DFT results

## cubic C1 W1 (P2_13, #198)
PBEsol results
E_f: 0.70 eV per atom
measured: C1 W1 (α, P-6m2): formation enthalpy = -9.67 kcal/mol (298.15 K)

## monoclinic As2 Bi3 Ca3 P1 S3 (Cm, #8)
r²SCAN+D3(BJ) results
direction-averaged hole mass mh (harmonic mean): 0.514 m₀

## tetragonal Mn1 Rh1 Zr4 (I422, #97)
r2SCAN results
theoretical density: 7.381 g/cm3
mean nearest-neighbour (NN) spacing: 2.756 Å
cell length a: 6.347 Å
unit cell dimension c: 5.838 Å
average distance from the Mn site to its 10 nearest neighbors: 2.788 Å

## cubic Hf1 Ni4 Zn1 (F-43m, #216)
PET-OMat-S (machine-learned potential) results
bulk elastic modulus: 167 GPa

## orthorhombic Al5 Au1 Mo1 W1 (Pmm2, #25)
PBEsol+DMFT results
maximum PM-phase persistent d-shell moment: 0.093 Bohr magnetons
max. instantaneous d moment: 1.674 Bohr magnetons
QP mass enhancement: 1.052

## orthorhombic Co1 Mo1 Ru1 (Amm2, #38), +1% equibiaxial strain in (001)
MGGAC results
DOS within ~0.2 eV of EF: 0.948 states/eV per atom

## orthorhombic Be1 Hg3 Se2 Te2 (Pmm2, #25)
PET-MAD-S 1.6 (machine-learned potential) results
lowest q = 0 optical phonon frequency ν_opt (minus sign if imaginary): 16.58 cm-1

## Al5N3PAs (R3m), at 15 GPa
HSE06 results
calculated Eg: 0.00 eV

## trigonal Mo1 Te4 V1 (P-3m1, #164), +1% equibiaxial strain in (0001)
rev-vdW-DF2 results
DOS within ~0.4 eV of EF: 0.345 states/eV per atom
spin polarization ratio near the Fermi energy: -18.41 %
largest atomic spin magnetic moment: 0.852 Bohr magnetons
total energy per atom referenced to zero strain: 2.004 meV per atom
average in-plane normal stress (+ tensile, − compressive): 1.297 GPa

## monoclinic ordered SnS1.5Se0.5 (Pm, #6)
PET-OMat-S+D3(BJ) (machine-learned potential) results
volume per atom: 23.5 Å³/atom

## rhombohedral Al4C3 (R-3m)
SOGGA results
calculated Eg^dir: 1.830 eV

## Sc3Pd2Al4 (P-6)
PBEsol results
remark: without LO-TO splitting
highest Γ-point phonon frequency: 331 cm-1

## MgCdZn4O6 (P3)
vdW-DF-C09 results
direction-averaged hole mass mh (harmonic mean): 0.542 m₀

## monoclinic Hg1 S4 Sn2 Zn1 (Cm, #8)
r2SCAN results
direction-averaged hole mass mh (harmonic mean): 0.647 m₀

## Cu2SiS3 (Imm2)
HSE06 results
calculated Eg: 1.17 eV
measured: Cu2SiS3 (phase not stated): band gap = 2.56 eV

## tetragonal Cu1 Ga2 V1 (P4/mmm, #123)
PBEsol results
bulk elastic modulus: 151 GPa

## trigonal Ge1 Mn2 Rh3 (P-3m1, #164)
PBEsol results
stiffness matrix element C13: 134.5 GPa
stiffness matrix element C33: 379.9 GPa
stiffness matrix element C44: 84.96 GPa
largest atomic spin magnetic moment: 3.606 Bohr magnetons
MCA energy (positive for easy-axis anisotropy): 0.023 meV per atom
MAE density (easy axis if positive): 0.279 MJ/m³

## triclinic H16 O4 P2 Sn6 (P-1, #2), +1.5% equibiaxial strain in (100)
r2SCAN results
calculated Eg^dir: 2.966 eV

## orthorhombic Ba2 Ga1 Sb2 (Cmc2_1, #36)
EV93 results
DOS within ~0.2 eV of EF: 0.311 states/eV per atom

## cubic Cl3 Cs1 Mn1 (Pm-3m, #221), -3% equibiaxial strain in (001)
PET-OMat-S (machine-learned potential) results
volume per atom: 26.5 Å³/atom
measured: unstrained Cl3 Cs1 Mn1 (R3m): volume = 28.11 Å³/atom (diffraction)

## ZrNbPd12Sb2 (I4/mmm), +0.8% uniaxial strain along [100]
PBEsol results
DOS within ~0.4 eV of EF: 0.492 states/eV per atom
total energy per atom referenced to zero strain: 0.397 meV per atom
applied uniaxial stress (σ > 0 for tension): 1.062 GPa

## Sr4Co5Pd3Sn2Ge6 (Fmm2)
MACE-MPA-0 (machine-learned potential) results
volume per atom: 19.2 Å³/atom

## tetragonal C2 Cr2 Mo3 N3 (I4mm, #107)
PBEsol+DMFT results
maximum PM-phase persistent d-shell moment: 2.849 Bohr magnetons
max. instantaneous d moment: 3.080 Bohr magnetons

## tetragonal Sn1 Zr2 (P4/nmm, #129), in the unit cell of Zr2Ge
HSE06 results
calculated Eg: 0.00 eV

## Cs3MoO3H3 (R3), +2% uniaxial strain along [1-100], other dimensions held
HSE06+BSE results
Eb^exc of the direct-exciton ground state: 1.801 eV
lowest dipole-allowed exciton energy: 2.727 eV

## rhombohedral Co3 Pu1 (R-3m, #166), +1.5% equibiaxial strain in (0001)
PBEsol results
remark: doubtful
calculated Eg: 0.00 eV

## Rh2Cu2Zn (R-3m)
optB88-vdW results
DOS within ~0.2 eV of EF: 0.812 states/eV per atom

## trigonal Ag1 Cu4 Ir1 (P3m1, #156)
AM05 results
remark: doubtful: the average over energy may be far from the value at the Fermi level itself, and can even change the other way
DOS within ~0.2 eV of EF: 0.535 states/eV per atom

## PbZn4Te5 (R-3m)
HSE06 results
calculated Eg: 0.00 eV

## CdMg2ZnS4 (P3m1)
AM05 results
E_f: -1.00 eV per atom

## orthorhombic As1 Ir1 La1 P1 Ru1 (Imm2, #44)
HSE06 results
DOS within ~0.4 eV of EF: 0.340 states/eV per atom

## In2Al3Ga3P6Sb2 (Cm)
r2SCAN results
calculated Eg^dir: 0.238 eV